Simulation summary

DFT-r2SCAN run on monoclinic Y2Ti2O7 (space group C2/m) finished: bulk modulus = 128 GPa [measured: Y2Ti2O7 (Fd-3m): bulk modulus = 170.7 GPa (single crystal, resonant ultrasound spectroscopy)]